Computed values

InU in P4/mmm; PET-OMat-S (machine-learned potential); mean atomic volume 23 Å^3/atom
Ag2YbLiSb2 in P-3m1, +1.5% biaxial strain in the (0001) plane; DFT (PBEsol); mean atomic volume 22 Å^3/atom
C2N2O6S2 in C2/c, at 6 GPa; r2SCAN+D3(BJ); mean atomic volume 11 Å^3/atom
Nb3Si2 in P4/mbm, at 10 GPa; DFT (PBEsol); mean atomic volume 15 Å^3/atom
VBaAs2O8 in C2/m; CHGNet 0.3.0 (machine-learned potential); mean atomic volume 15 Å^3/atom; vs observed: VBaAs2O8 (P21/c): volume 13.99 Å³/atom (diffraction)
HfSc2BaO6 in P4/mmm; MACE-MPA-0 (machine-learned potential); mean atomic volume 13 Å^3/atom
silicon(IV) oxide in I4_1/amd; PET-OMAD-S+D3(BJ) (machine-learned potential); mean atomic volume 9 Å^3/atom; vs observed: SiO2 (P3221): volume 12.55 Å³/atom (diffraction)
Bi2Ca5O2 in P4/mmm, +2.4% biaxial strain in the (001) plane; DFT (PBEsol); mean atomic volume 24 Å^3/atom
Hf2SnS4Se2 in P3m1; r2SCAN+D3(BJ); mean atomic volume 23 Å^3/atom
MgIr2CoC in P4/mmm; DFT (r2SCAN); mean atomic volume 13 Å^3/atom
C2H8N2 in P2_1/c, at 2 GPa; DFT-LDA; mean atomic volume 6 Å^3/atom; vs observed: C2H8N2 (P21/c) at ambient pressure: volume 7.22 Å³/atom (296 K, diffraction)
BiCuRb2Cs3Sb in R3m, at 4 GPa; hybrid DFT (HSE06); mean atomic volume 36 Å^3/atom
Ta2Cu in Fmmm; DFT (PBEsol); mean atomic volume 16 Å^3/atom
Bi2Rb3Cs3 in P3m1, +1.6% biaxial strain in the (0001) plane; DFT (r2SCAN); mean atomic volume 57 Å^3/atom
Pb3Zn3S2Se4 in P-3m1; DFT (r2SCAN); mean atomic volume 23 Å^3/atom
Mg3Cd2Zn3O8 in Cm, at 3 GPa; DFT (r2SCAN); mean atomic volume 13 Å^3/atom
C16H4F6P2O2 in P-1; rVV10; mean atomic volume 12 Å^3/atom
C10H6As4Se4 in Fmmm; DFT-LDA; mean atomic volume 16 Å^3/atom
ZnInGaSnN4 in Pm; DFT (PBEsol); mean atomic volume 13 Å^3/atom
Zn4Sn4SeSTe6 in P-1; DFT (PBEsol); mean atomic volume 26 Å^3/atom
diniobium pentoxide in Pnma; PET-OMat-S (machine-learned potential); mean atomic volume 15 Å^3/atom; vs observed: Nb2O5 (C2/c): volume 11.91 Å³/atom (diffraction)
PbSnO3 in I4/mcm, -0.75% biaxial strain in the (001) plane; DFT (PBEsol); mean atomic volume 13 Å^3/atom; vs observed: unstrained PbSnO3 (Fd-3m): volume 15.39 Å³/atom (diffraction)
CsO2Cl in Cmcm; hybrid DFT (HSE06); mean atomic volume 24 Å^3/atom
CdMgSn2Pb2Se6 in C2; DFT (PBEsol); mean atomic volume 25 Å^3/atom
ZrLaNO2 in Pmma; DFT (r2SCAN); mean atomic volume 14 Å^3/atom
PtPd2C2 in C2, -1.5% biaxial strain in the (010) plane; DFT (r2SCAN); mean atomic volume 12 Å^3/atom
CoMgPI in Pmm2; DFT (PBEsol) (remark: doubtful: it relaxed to a cell whose proportions differ from the given one's by over 8%); mean atomic volume 24 Å^3/atom
NiScC2 in Amm2; DFT (r2SCAN); mean atomic volume 11 Å^3/atom
Mo2W2Se3Te5 in Cm, at 8 GPa; r2SCAN+rVV10; mean atomic volume 21 Å^3/atom
alpha-diboron trioxide, -1.5% uniaxial strain along [0001]; MACE-MPA-0 (machine-learned potential); mean atomic volume 10 Å^3/atom; vs observed: unstrained B2O3 (P3121): volume 9.05 Å³/atom (diffraction)
Mo2CrMn in Fm-3m; SevenNet-l3i5 (machine-learned potential); mean atomic volume 13 Å^3/atom
GaTiCl6 in R-3; DFT-LDA; mean atomic volume 20 Å^3/atom